Calculated properties

Crystal  Symmetry  Theory  Remark  Result  measured
C14H12MnN2O4S  P-1, no. 2  r2SCAN+rVV10  -  band gap pressure coefficient -31.4 meV/GPa; calculated band-gap deformation potential dE_g/d ln V 0.52 eV; calculated volume deformation potential of the minimum direct band gap 0.51 eV; volume scaling exponent of the magnetic moment 0.02; bulk modulus 16.6 GPa  -
potassium tetraamidozincate (K2Zn(NH2)4)  P-1, no. 2  r2SCAN meta-GGA  -  band gap pressure coefficient 138 meV/GPa; calculated band-gap deformation potential dE_g/d ln V -2.36 eV; calculated volume deformation potential of the minimum direct band gap -2.36 eV; bulk modulus 17.1 GPa  -
rhombohedral LaFeO3  R-3c  r2SCAN+U  -  band gap pressure coefficient -4.1 meV/GPa; calculated band-gap deformation potential dE_g/d ln V 0.74 eV; calculated volume deformation potential of the minimum direct band gap 0.74 eV; volume scaling exponent of the magnetic moment 0.12; bulk modulus 180 GPa  LaFeO3 (Pnma): bulk modulus = 175 GPa (powder, 110 K, high-pressure neutron diffraction to 6.4 GPa)
WO3  Pm-3m  r2SCAN meta-GGA  -  band gap pressure coefficient 6.8 meV/GPa; calculated band-gap deformation potential dE_g/d ln V -1.73 eV; calculated volume deformation potential of the minimum direct band gap -2.15 eV; bulk modulus 256 GPa  WO3 (P21/c): bulk modulus = 27 GPa
VO(SO4)·6H2O  P-1, no. 2  r2SCAN+U+rVV10  -  band gap pressure coefficient -23.4 meV/GPa; calculated band-gap deformation potential dE_g/d ln V 0.58 eV; calculated volume deformation potential of the minimum direct band gap 0.46 eV; volume scaling exponent of the magnetic moment 0.11; bulk modulus 24.9 GPa  -
NaLaP2O7  Pnma  r2SCAN meta-GGA  -  band gap pressure coefficient 86.2 meV/GPa; calculated band-gap deformation potential dE_g/d ln V -5.74 eV; calculated volume deformation potential of the minimum direct band gap -5.74 eV; bulk modulus 66.6 GPa  -
FeRuTe4  P2/m, no. 10  r2SCAN meta-GGA  -  band gap pressure coefficient -4.3 meV/GPa; calculated band-gap deformation potential dE_g/d ln V 0.45 eV; calculated volume deformation potential of the minimum direct band gap -0.56 eV; bulk modulus 105 GPa  -
RbBrCl2  R-3m, no. 166  r2SCAN+rVV10  -  band gap pressure coefficient -42.5 meV/GPa; calculated band-gap deformation potential dE_g/d ln V 0.73 eV; calculated volume deformation potential of the minimum direct band gap 0.30 eV; bulk modulus 17.1 GPa  -
C11H20N2O3  P1, no. 1  r2SCAN+rVV10  -  band gap pressure coefficient 66.2 meV/GPa; calculated band-gap deformation potential dE_g/d ln V -0.88 eV; calculated volume deformation potential of the minimum direct band gap 0.01 eV; bulk modulus 13.3 GPa  -
LiNbO3-type zinc metastannate  R3c, no. 161  r2SCAN meta-GGA  -  band gap pressure coefficient 35.6 meV/GPa; calculated band-gap deformation potential dE_g/d ln V -6.88 eV; calculated volume deformation potential of the minimum direct band gap -6.88 eV; bulk modulus 193 GPa  -
AgHf(BO3)2  C2/c, no. 15  r2SCAN meta-GGA  -  band gap pressure coefficient -1.2 meV/GPa; calculated band-gap deformation potential dE_g/d ln V 0.16 eV; calculated volume deformation potential of the minimum direct band gap -0.16 eV; volume scaling exponent of the magnetic moment 0.04; bulk modulus 134 GPa  -
BiSb3Te6  R3m, no. 160  r2SCAN+rVV10  -  band gap pressure coefficient -142 meV/GPa; calculated band-gap deformation potential dE_g/d ln V 3.96 eV; calculated volume deformation potential of the minimum direct band gap 3.96 eV; bulk modulus 27.9 GPa  BiSb3Te6 (alloy, R-3m): bulk modulus = 39 GPa (ultrasonic pulse-echo)
alpha-tetraphosphorus tetrasulfide  C2/c, no. 15  r2SCAN+rVV10  -  band gap pressure coefficient -226 meV/GPa; calculated band-gap deformation potential dE_g/d ln V 2.86 eV; calculated volume deformation potential of the minimum direct band gap 2.55 eV; bulk modulus 12.7 GPa  -
Sr2TiSnO6  Fm-3m, no. 225  r2SCAN meta-GGA  -  band gap pressure coefficient 26.1 meV/GPa; calculated band-gap deformation potential dE_g/d ln V -4.63 eV; calculated volume deformation potential of the minimum direct band gap -4.58 eV; bulk modulus 177 GPa  -
Ag3BiS3  R3c, no. 161  r2SCAN meta-GGA  -  band gap pressure coefficient -106 meV/GPa; calculated band-gap deformation potential dE_g/d ln V 3.23 eV; calculated volume deformation potential of the minimum direct band gap 2.49 eV; bulk modulus 30.5 GPa  -
In2SiTe  I-42d, no. 122  r2SCAN+rVV10  -  band gap pressure coefficient 107 meV/GPa; calculated band-gap deformation potential dE_g/d ln V -5.18 eV; calculated volume deformation potential of the minimum direct band gap -5.18 eV; bulk modulus 48.4 GPa  -
2H-barium manganite  P63/mmc, no. 194  r2SCAN+U  -  band gap pressure coefficient 14.6 meV/GPa; calculated band-gap deformation potential dE_g/d ln V -1.34 eV; calculated volume deformation potential of the minimum direct band gap -1.34 eV; volume scaling exponent of the magnetic moment 0.30; bulk modulus 91.8 GPa  -
Sn2SiF8  C2/m, no. 12  r2SCAN+rVV10  -  band gap pressure coefficient -78.9 meV/GPa; calculated band-gap deformation potential dE_g/d ln V 1.69 eV; calculated volume deformation potential of the minimum direct band gap 1.83 eV; bulk modulus 21.4 GPa  -
Sr3Ta2VO9  P-3m1, no. 164  r2SCAN+U  -  band gap pressure coefficient -30.0 meV/GPa; calculated band-gap deformation potential dE_g/d ln V 4.80 eV; calculated volume deformation potential of the minimum direct band gap 4.02 eV; volume scaling exponent of the magnetic moment 0.44; bulk modulus 160 GPa  -
BaCuTiS3  Cmcm, no. 63  r2SCAN meta-GGA  -  band gap pressure coefficient -3.2 meV/GPa; calculated band-gap deformation potential dE_g/d ln V 0.21 eV; calculated volume deformation potential of the minimum direct band gap 0.50 eV; volume scaling exponent of the magnetic moment 0.40; bulk modulus 67.9 GPa  -
Zr2ON2  P1, no. 1  r2SCAN meta-GGA  -  band gap pressure coefficient -3.2 meV/GPa; calculated band-gap deformation potential dE_g/d ln V 0.68 eV; calculated volume deformation potential of the minimum direct band gap 0.18 eV; bulk modulus 213 GPa  -
Mn3WO6  R3, no. 146  r2SCAN+U  -  band gap pressure coefficient -42.7 meV/GPa; calculated band-gap deformation potential dE_g/d ln V 6.07 eV; calculated volume deformation potential of the minimum direct band gap 4.99 eV; volume scaling exponent of the magnetic moment 0.07; bulk modulus 142 GPa  -
palladium dioxide (PdO2)  R-3m, no. 166  r2SCAN+rVV10  -  band gap pressure coefficient -69.1 meV/GPa; calculated band-gap deformation potential dE_g/d ln V 2.14 eV; calculated volume deformation potential of the minimum direct band gap 2.12 eV; bulk modulus 31.0 GPa  -
C8H9N3O2S2  P-1, no. 2  r2SCAN+rVV10  -  band gap pressure coefficient -12.8 meV/GPa; calculated band-gap deformation potential dE_g/d ln V 0.18 eV; calculated volume deformation potential of the minimum direct band gap 0.14 eV; bulk modulus 14.2 GPa  -
LiFe2F6  P42/mnm  r2SCAN+U  -  band gap pressure coefficient 22.3 meV/GPa; calculated band-gap deformation potential dE_g/d ln V -1.96 eV; calculated volume deformation potential of the minimum direct band gap -2.01 eV; volume scaling exponent of the magnetic moment 0.02; bulk modulus 88.1 GPa  -
Ba2V4Te3O18  C2/c, no. 15  r2SCAN meta-GGA  -  band gap pressure coefficient -25.0 meV/GPa; calculated band-gap deformation potential dE_g/d ln V 0.83 eV; calculated volume deformation potential of the minimum direct band gap 0.70 eV; bulk modulus 33.2 GPa  -
Li4(O2)9  P21/c, no. 14  r2SCAN meta-GGA  -  band gap pressure coefficient -27.4 meV/GPa; calculated band-gap deformation potential dE_g/d ln V 0.27 eV; calculated volume deformation potential of the minimum direct band gap 0.37 eV; volume scaling exponent of the magnetic moment 0.02; bulk modulus 9.9 GPa  -
BaCaBiSbO6  P222  r2SCAN meta-GGA  -  band gap pressure coefficient 7.6 meV/GPa; calculated band-gap deformation potential dE_g/d ln V -0.98 eV; calculated volume deformation potential of the minimum direct band gap -1.99 eV; bulk modulus 130 GPa  -
Sr2HoRuO6  P21/c, no. 14  r2SCAN meta-GGA  4f levels left out; 4f moments left out  band gap pressure coefficient -4.8 meV/GPa; calculated band-gap deformation potential dE_g/d ln V 0.74 eV; calculated volume deformation potential of the minimum direct band gap 0.64 eV; volume scaling exponent of the magnetic moment 0.11; bulk modulus 154 GPa  -
BaSc2O4  Pnma, no. 62  r2SCAN meta-GGA  -  band gap pressure coefficient 1.5 meV/GPa; calculated band-gap deformation potential dE_g/d ln V -0.21 eV; calculated volume deformation potential of the minimum direct band gap -0.21 eV; bulk modulus 146 GPa  -
NaCl3  Pnma  r2SCAN meta-GGA  -  band gap pressure coefficient 14.0 meV/GPa; calculated band-gap deformation potential dE_g/d ln V -0.22 eV; calculated volume deformation potential of the minimum direct band gap -0.17 eV; bulk modulus 15.4 GPa  -
alpha-selenium dioxide  -  r2SCAN+rVV10  -  band gap pressure coefficient 20.7 meV/GPa; calculated band-gap deformation potential dE_g/d ln V -0.59 eV; calculated volume deformation potential of the minimum direct band gap 1.50 eV; bulk modulus 28.4 GPa  -